DFT results

Crystal & Case & Theory & Average volume per atom [Å^3/atom] & expt. \\
\hline
hcp elemental magnesium & +2.25% uniaxial strain along [11-20] & LDA & 21.7 & unstrained Mg (P63/mmc): volume = 23.24 Å³/atom (diffraction) \\